DFT results

Crystal	Space group	System	Theory	Remark	Result	observed
Tm3Au3Sb4	I-43d, cubic	at 300 K	r2SCAN meta-GGA	-	phononic part of the thermal conductivity 1.2 W m⁻¹ K⁻¹; κ_lat without phonon-isotope scattering 1.2 W m⁻¹ K⁻¹; κ_ph with boundary scattering for 100 nm grains 0.78 W m⁻¹ K⁻¹; lattice thermal diffusivity 0.68 mm²/s; volumetric heat capacity at constant volume 1.72 MJ/(m³ K); anharmonic phonon linewidth as a percentage of phonon frequency (weighted by heat capacity) 1.7	-
GePN3	P21, monoclinic	at 300 K	r2SCAN meta-GGA	-	κ_lat (a axis) 55 W m⁻¹ K⁻¹; lattice contribution to the b-axis thermal conductivity 64 W m⁻¹ K⁻¹; lattice thermal conductivity κ_l in the c direction 52 W m⁻¹ K⁻¹	-
NaDySe2	R-3m	at 300 K	r²SCAN+rVV10	-	phononic part of the thermal conductivity 3.8 W m⁻¹ K⁻¹; κ_lat without phonon-isotope scattering 3.8 W m⁻¹ K⁻¹; κ_ph with boundary scattering for 100 nm grains 3.0 W m⁻¹ K⁻¹; lattice thermal diffusivity 2.3 mm²/s; volumetric heat capacity at constant volume 1.60 MJ/(m³ K); anharmonic phonon linewidth as a percentage of phonon frequency (weighted by heat capacity) 1.6	-
Sc2O2S	P63/mmc, hexagonal	at 300 K	r2SCAN meta-GGA	-	κ_lat (a axis) 17 W m⁻¹ K⁻¹; lattice contribution to the b-axis thermal conductivity 17 W m⁻¹ K⁻¹; lattice thermal conductivity κ_l in the c direction 12 W m⁻¹ K⁻¹	-
NbO2	P-1, triclinic	at 300 K	r2SCAN meta-GGA	metallic, and in good metals electrons carry most of the heat; the lattice part leaves out scattering by electrons, so may be too high	κ_lat (a axis) 7.3 W m⁻¹ K⁻¹; lattice contribution to the b-axis thermal conductivity 8.0 W m⁻¹ K⁻¹; lattice thermal conductivity κ_l in the c direction 8.4 W m⁻¹ K⁻¹	NbO2 (I41/a): thermal conductivity 3 W/(m K) (film, 68 nm, in the basal plane, 295 K, time-domain thermoreflectance), thermal conductivity 2.9 W/(m K) (film, 52 nm, along c, 295 K, time-domain thermoreflectance)
Sr-åkermanite (Sr2MgSi2O7)	-	at 300 K	r2SCAN meta-GGA	-	κ_lat (a axis) 3.2 W m⁻¹ K⁻¹; lattice contribution to the b-axis thermal conductivity 3.2 W m⁻¹ K⁻¹; lattice thermal conductivity κ_l in the c direction 2.3 W m⁻¹ K⁻¹	-
BiCuS	P1	at 300 K	r2SCAN meta-GGA	-	κ_lat (a axis) 1.4 W m⁻¹ K⁻¹; lattice contribution to the b-axis thermal conductivity 0.97 W m⁻¹ K⁻¹; lattice thermal conductivity κ_l in the c direction 0.50 W m⁻¹ K⁻¹	-
Sr3RuO6	R-3, rhombohedral	at 600 K	r2SCAN meta-GGA	-	phononic part of the thermal conductivity 2.5 W m⁻¹ K⁻¹; κ_lat without phonon-isotope scattering 2.5 W m⁻¹ K⁻¹; κ_ph with boundary scattering for 100 nm grains 2.0 W m⁻¹ K⁻¹; lattice thermal diffusivity 1.0 mm²/s; volumetric heat capacity at constant volume 2.49 MJ/(m³ K); anharmonic phonon linewidth as a percentage of phonon frequency (weighted by heat capacity) 5.4	-